Compound; Symmetry; Case; Method; Calculated bandgap energy [eV]; measured
Al₄AsGaP₄; Imm2; -; mBJ; 2.30; -
O₅PTa; P4/nmm; at 20 GPa; DFT-r2SCAN; 4.37; -
MnGa2S4; I-4; -; EV93; 1.74; band gap = 3.75 eV (single crystal, along c, spectroscopic ellipsometry)
Al₃BGaP₅; R3m; +2% biaxial strain in the (0001) plane, other dimensions held; DFT-r2SCAN; 1.03; -
Ag₂HfMgTe₄; I4̄2m; -; B3PW91; 2.26; -
Mg3CdS4; Cmmm; -; DFT-PBEsol; 1.55; -
antimony(III) bromide; P1̄; at 3 GPa; evGW0@r2SCAN; 3.04; -
Pd₅Sr; P6/mmm; -; r2SCAN-L; 0.00; -